Calculated properties

Al2As3Ga4P3 [P3m1] by PET-OMAD-S (machine-learned potential) (remark: without LO-TO splitting) → highest phonon wavenumber at q = 0 (without LO–TO splitting) 441 cm-1
BaPbTi2O6 (barium lead titanium oxide) [Pmm2] by TPSS (remark: doubtful) → conduction-band effective mass 0.71 mₑ
MnB4 (manganese boride) [Pnnm], ε_biax = +2% in the (100) plane by GGA-PBEsol → longest B bond length in the first coordination shell 2.158 Å, ε⊥ (normal to the (100) plane) -0.810 %
CdBiI [P21/m] by r²SCAN+D3(BJ) → heat of formation -0.44 eV atom⁻¹
intermetallic CrPd2 [Fmmm] by GGA-PBEsol → D_calc 10.62 g/cm3, mean nearest-neighbor separation 2.630 Å, cell length a 3.818 Å, length of lattice vector b 3.822 Å, lattice parameter c 11.35 Å, mean distance d_avg of the 12 nearest atoms from the Pd site 2.713 Å
BaGa2Al2O7 (barium gallium aluminum oxide) [R32] by GGA-PBEsol (remark: doubtful) → directionally averaged hole effective mass (harmonic mean) 5.549 mₑ
C6H8FNO2 [P4_1] by r²SCAN+D3(BJ) (remark: doubtful: the cell isn't fully relaxed) → cell volume per atom 8.1 Å3/atom; vs lab value: volume 8.45 Å³/atom (150 K, diffraction)
cubic Cl3CsPb, ε_biax = -3% in the (001) plane by GGA-PBEsol → lowest ω_opt(Γ) (< 0 if imaginary) -33.76 cm-1